Computed values

Na$_3$Sr$_2$CaAsSb$_2$ in Amm2 by GGA-PBEsol -> average volume per atom 28.6 Å^3/atom
CuAg intermetallic in P$\bar{3}$m1 by r²SCAN -> phonon contribution to the basal-plane electrical resistivity at room temperature 3.403 uOhm cm, c-axis resistivity due to electron-phonon scattering at room temperature 3.535 uOhm cm, λ 0.232, electron MFP at room temperature 24.29 nm
V$_3$ZnCu intermetallic in I4mm by LDA -> E$_{form}$ 0.00 eV per atom
magnesium yttrium iridium silicide (Mg$_3$Y$_3$IrSi$_2$) in P$\bar{6}$2m by optB86b-vdW -> average volume per atom 20.9 Å^3/atom
mercury cadmium telluride (HgCd$_3$Te$_4$) in I$\bar{4}$2m by PET-OMAD-S (machine-learned potential) -> G$_{VRH}$ 12.44 GPa, polycrystalline Young's modulus (Hill) 33.82 GPa, C$_{11}$ 49.40 GPa, C$_{12}$ 35.35 GPa, C$_{13}$ 35.46 GPa, C$_{33}$ 49.50 GPa
Au$_3$TaSe$_2$Te$_2$ in Cmm2 by r²SCAN -> m$_h$* (harmonic average over directions) 0.344 mₑ, G$_{VRH}$ 16.79 GPa, polycrystalline Young's modulus (Hill) 42.81 GPa, Voigt-Reuss-Hill Poisson ratio ν$_{VRH}$ 0.275, v$_L$ (polycrystal) 2.545 km/s
Rb3BAs2 in C2/c, +1.8% shear strain between [001] and [010] by B3PW91 -> calculated E$_g$^dir 2.896 eV
B19 MoRh, -1.2% uniaxial strain along [010] by GGA-PBEsol -> maximum first-shell bond length around rhodium 2.754 Å, mean transverse strain ε$_{trans}$ 0.260 %
MgHfIrAl intermetallic in F$\bar{4}$3m by MS0 -> average volume per atom 16.4 Å^3/atom
BaCaTe2 in P4/mmm by LDA -> E$_{form}$ -1.76 eV per atom
γ-germanium telluride, +3% biaxial strain in the (001) plane by r2SCAN+rVV10 -> average volume per atom 28.4 Å^3/atom [experiment: unstrained GeTe (Fm-3m): volume = 26.81 Å³/atom (diffraction)]
AgP2 in P21/c, +2% biaxial strain in the (100) plane by GGA-PBEsol (remark: without LO-TO splitting) -> highest optical phonon frequency at Γ 456 cm⁻¹